elemental chlorine (Cl) (No. 64); DFT-HSE06; computed band gap 3.69 eV
MgZnTeS (P3m1); TASK; computed band gap 3.40 eV
ZnBaOTe (No. 63); DFT-HSE06; computed band gap 2.49 eV
BaLa2PdO5 (P4/mbm); DFT-HSE06; computed band gap 4.30 eV
double perovskite barium holmium niobate; r²SCAN0 (remark: 4f levels left out); computed band gap 5.67 eV
yttrium ruthenium oxide (Y₃RuO₇) (No. 20); DFT-HSE06; computed band gap 2.33 eV
bismuth molybdenum oxide (BiMoO₄) (No. 14); DFT-HSE06; computed band gap 1.47 eV
potassium chromium oxide (K₂CrO₃) (No. 36); r²SCAN+U; computed band gap 1.37 eV
LiSm2OsO6 (P21/c); DFT-HSE06 (remark: 4f levels left out); computed band gap 2.42 eV
MoCsO₂F₃ (No. 74); DFT-HSE06; computed band gap 5.28 eV
ordered Mg₀.₅Zn₀.₅Se (No. 31); DFT-HSE06; computed band gap 2.89 eV
ilmenite-type zinc tin trioxide; DFT-HSE06; computed band gap 3.14 eV [experiment: optical gap 3.7 eV (at an unstated temperature, by optical absorption)]